rock-salt GaN (Fm-3m), at 10 GPa; SCAN; enthalpy difference with respect to the P63/mmc structure 113.8 meV atom⁻¹
Cs2PdF6 (Fm-3m), on the lattice of Rb2PdF6; PBEsol; hole eff. mass (directional harmonic avg.) 3.396 m₀
TiNb3Ru8Al4 (R-3m), +2.4% biaxial strain in the (0001) plane; PBEsol; lattice strain perpendicular to the (0001) planes -1.827 %
Mo4IrPt2Ag (Pmm2); r²SCAN; computed VBM–CBM gap 0.00 eV
Sn2CSi5 (Cm); MACE-MPA-0 (machine-learned potential); average volume per atom 20.2 A^3/atom
Pd2Ge (P63/mmc), at 3 GPa; PBE; unit-cell edge length a 4.303 Å; c-axis lattice parameter 5.627 Å; crystallographic density D_x 10.51 g cm⁻³; average nearest-neighbour interatomic distance 2.594 Å; d_min(Pd–first shell) 2.484 Å; largest Pd–ligand distance in the first coordination shell 2.855 Å [measured: Pd2Ge (Fe2P type, P-62m) at ambient pressure: density = 10.69 g/cm³ (X-ray density)]
Ge2BiSb3Te8 (Cm); GLLB-SC; hole eff. mass (directional harmonic avg.) 0.319 m₀
Ti2Cl3I3 (Amm2); PBE; magnetic moment per atom 0.00 μB/atom
WNbVSi6 (P2), -2.4% uniaxial strain along [001]; PBE; computed VBM–CBM gap 0.00 eV
MnAu2 (I4/mmm), -3% biaxial strain in the (001) plane; revPBE; DOS within ~0.2 eV of E_F 0.297 states/eV per atom; mean magnitude of the group velocity on the Fermi surface 8.612 10⁵ m/s; spin polarization near the Fermi level 0.55 %; maximum spin magnetic moment on a single atom 3.878 μB [measured: unstrained MnAu2 (I4/mmm): ordered moment = 3.6 μB (powder, for Mn, 0 K, neutron diffraction)]
Ni3Sn2Sb2 (C2/m); PET-OMat-S (machine-learned potential); ΔH_f -0.20 eV per atom
KScTi2O6 (Pmm2); PBE (remark: doubtful); conduction-band effective mass 1.50 m₀
GeSiO4 (Cmmm), +2% uniaxial strain along [100]; MACE-MPA-0+D3(BJ) (machine-learned potential); average volume per atom 8.9 A^3/atom
In2S3 (R-3m), +1.5% biaxial strain in the (0001) plane; r2SCAN+rVV10; elastic strain energy 4.620 meV atom⁻¹; direction-averaged in-plane stress σ_ip (positive for tension) 2.208 GPa
Zr2S3Se (P3m1); rSCAN (remark: doubtful: it includes the strain energy of another functional's geometry); ΔH_f -1.74 eV per atom
K2BaGeO4 (I-4); HSE06@PBE; computed VBM–CBM gap 4.50 eV
Y3Sc2Ga3N8 (Cm), on the lattice of Y3Sc2In3N8; r²SCAN; hole eff. mass (directional harmonic avg.) 0.679 m₀
Na3Cu5O4 (Cm), -2.4% biaxial strain in the (001) plane, other dimensions held; RPBE; computed smallest valence-to-conduction band gap at the same k-point 0.996 eV
B4AlSb5 (Imm2); PET-OMAD-S (machine-learned potential); min. optical phonon freq. at Γ (imag. as negative) 69.93 cm⁻¹
B2AsN (P-4m2); r²SCAN; ΔH_f 0.02 eV per atom
La2ScTiO6 (P4/mmm), on the lattice of La2ScAlO6; PBEsol; average nearest-neighbour interatomic distance 2.097 Å; ⟨d⟩ from the Ti site to its 6 NNs 1.936 Å
MoV3Se8 (C2/m); rev-vdW-DF2; DOS within ~0.4 eV of E_F 0.662 states/eV per atom; spin polarization near the Fermi level 27.81 %; maximum spin magnetic moment on a single atom 1.386 μB
Cd2SeTe (P3m1), -1.5% biaxial strain in the (0001) plane; PBEsol; average volume per atom 30.3 A^3/atom
CuAlCr4S8 (F-43m), at 12 GPa; PBE; unit-cell edge length a 9.625 Å; crystallographic density D_x 4.134 g cm⁻³; average nearest-neighbour interatomic distance 2.236 Å; d_min(S–first shell) 2.202 Å; largest S–ligand distance in the first coordination shell 2.367 Å; volume strain ε_V -9.803 % [measured: CuAlCr4S8 (F-43m) at ambient pressure: a = 9.941 Å (300 K, synchrotron powder XRD)]